Computed values

At the PBEsol level, SnReSe4 (space group P2/m) (pressure: 1 GPa) shows a calculated E_g of 0.00 eV.

At the PBE level, AuCuNiSn (space group F-43m) shows a density of states N(E) averaged over approximately E_F ± 0.2 eV of 0.530 states/eV per atom and a Fermi-surface average of v_F of 6.190 10⁵ m/s.

According to PBE, an atomically thin sheet of BiVBr6 (uniaxial ε = +1% along the shortest lattice translation) has a mean nearest-neighbour distance of 2.602 Å, a thickness between the outermost atoms of 3.031 Å, a smallest first-neighbour distance of bismuth of 2.880 Å, a distance from bismuth to the furthest atom in its first coordination sphere of 2.890 Å and an in-plane strain perpendicular to the loading direction of -0.488 %.

According to LAK, Mn2FePd3 (space group Cmmm) has a total magnetic moment per atom of 2.01 μ_B/atom.

According to PBEsol, RbMnSb (space group P4/nmm) (biaxially strained by +3% in the (001) plane, cell otherwise fixed) has a total magnetic moment per atom of 0.00 μ_B/atom.

At the MACE-MPA-0 (machine-learned potential) level, SiC7 (space group P-43m) shows a V/N of 6.8 Å3/atom.

According to PBE+D3(BJ), NbWSSe3 (space group P3m1) has a density of states N(E) averaged over approximately E_F ± 0.2 eV of 0.490 states/eV per atom.

According to PET-OMat-S (machine-learned potential), Pt3Ir5Si8 (space group Cm) has a lowest zone-centre optic mode frequency (negative when imaginary) of 29.62 cm⁻¹.

According to HSE06@PBE, YLuSe2F2 (space group R-3m) (biaxially strained by +1.6% in the (0001) plane, cell otherwise fixed) has a calculated smallest valence-to-conduction band gap at the same k-point of 3.958 eV.

According to PBE, ordered In0.5Ga0.5Sb (space group P3m1) (-3% uniaxial deformation along [1-100]) has an a-axis lattice constant of 4.444 Å, a cell length c of 7.507 Å, a density of 5.426 g/cm^3, a mean nearest-neighbour distance of 2.727 Å, a smallest first-neighbour distance of indium of 2.801 Å and a distance from indium to the furthest atom in its first coordination sphere of 2.869 Å.

According to LDA, WMoSi4 (space group C2/m) has a density of states N(E) averaged over approximately E_F ± 0.2 eV of 0.092 states/eV per atom.

Experiment gives CdTe (F-43m) a volume of 34.01 Å³/atom (diffraction). According to PBEsol, rock-salt cadmium(II) telluride has a V/N of 26.8 Å3/atom.

At the LDA level, dizirconium silicide (space group I4/mcm) (biaxially strained by +4.5% in the (001) plane, cell otherwise fixed) shows a density of states N(E) averaged over approximately E_F ± 0.2 eV of 0.500 states/eV per atom.

According to PBE+D3(BJ), ordered InP0.5As0.5 (space group P-4m2) (-0.5% equibiaxial strain in (001)) has a strain energy of 0.357 meV per atom and a direction-averaged in-plane stress σ_ip (positive for tension) of -0.401 GPa.

According to HSE06@PBE, strontium aluminum niobate (space group P4/mmm) has a calculated smallest valence-to-conduction band gap at the same k-point of 3.129 eV.

According to mBJ, CdZn3Se2Te2 (space group Pm) has a calculated smallest valence-to-conduction band gap at the same k-point of 1.860 eV.

According to PET-OMat-S (machine-learned potential), MgCo3Ni3Sn6 (space group Cmm2) (-0.8% biaxial strain in the (001) plane) has a V/N of 16.3 Å3/atom.

Experiment gives unstrained ZrO2 (monoclinic, P21/c) a highest zone-centre phonon of 753 cm⁻¹ (powder, Raman spectroscopy). According to PBEsol, rutile-type zirconium(IV) oxide (space group P4_2/mnm) (-0.75% equibiaxial strain in (001)) (remark: without LO-TO splitting) has a highest optical phonon frequency at Γ of 782 cm⁻¹.

According to vdW-DF2, ZrPtS4 (space group P2/m) (biaxially strained by +1.5% in the (100) plane, cell otherwise fixed) has a harmonic average of the effective mass of holes over crystal directions of 0.703 mₑ.

At the PBEsol level, TiTaC2 (space group P4/mmm) (+2% uniaxial deformation along [100]) shows a V/N of 10.6 Å3/atom.

In the lab, La2Ti2O7 (P21) shows a volume of 12.65 Å³/atom (diffraction). At the PET-MAD-S 1.6+D3(BJ) (machine-learned potential) level, lanthanum dititanate pyrochlore shows a V/N of 12.8 Å3/atom.

According to CHGNet 0.3.0+D3(BJ) (machine-learned potential), TaNbO5 (space group Pmm2) ([100], [001] shear strain component = +2.25%) has a strain energy of 0.805 meV per atom and a shear stress of 0.816 GPa.

At the LDA level, Zr2Rh4AlAs (space group R-3m) (remark: doubtful: it includes the strain energy of another functional's geometry) shows a ΔH_f of -0.80 eV/atom.

According to PBEsol, KNa2LiO2 (space group I4mm) has a harmonic average of the effective mass of holes over crystal directions of 2.528 mₑ.

Measurements on HfTiO4 (orthorhombic alpha-PbO2 type, disordered, Pbcn) find a formation enthalpy of -2034 kJ/mol, or -3.513 eV/atom (powder, 298 K, oxide-melt solution calorimetry with tabulated oxide enthalpies). At the PBEsol level, ordered Hf0.5Ti0.5O2 (space group P-42_1m) shows a ΔH_f of -3.37 eV/atom.

According to PET-OMAD-S (machine-learned potential), Zr3Sn3N8 (space group P-6) has a lowest zone-centre optic mode frequency (negative when imaginary) of -253.9 cm⁻¹.

According to EAM (force field), Cr3Si-type Mo3Pt has a lowest zone-centre optic mode frequency (negative when imaginary) of 90.66 cm⁻¹.

According to PBE, Co3NiGeSi3 (space group R3) ([11-20], [1-100] shear strain component = +2.25%) has a calculated E_g of 0.00 eV.

At the optB88-vdW level, CrFeP2 (space group P-3m1) (remark: doubtful: it includes the strain energy of another functional's geometry) shows a ΔH_f of -0.43 eV/atom.

According to PBEsol, ordered Cs0.5Rb0.5H (space group R-3m) has a calculated E_g of 2.24 eV.

At the PBEsol level, BaSrTi2O6 (space group Fm-3m) shows a Poisson's ratio (Voigt–Reuss–Hill average) of 0.236, a longitudinal wave speed c_L in a polycrystal of 7.755 km/s, a shear sound speed (polycrystalline) of 4.559 km/s and an elastic Debye temperature θ_D of 652.5 K.

At the LDA level, MgCdZn4O6 (space group R3) shows a calculated smallest valence-to-conduction band gap at the same k-point of 0.909 eV.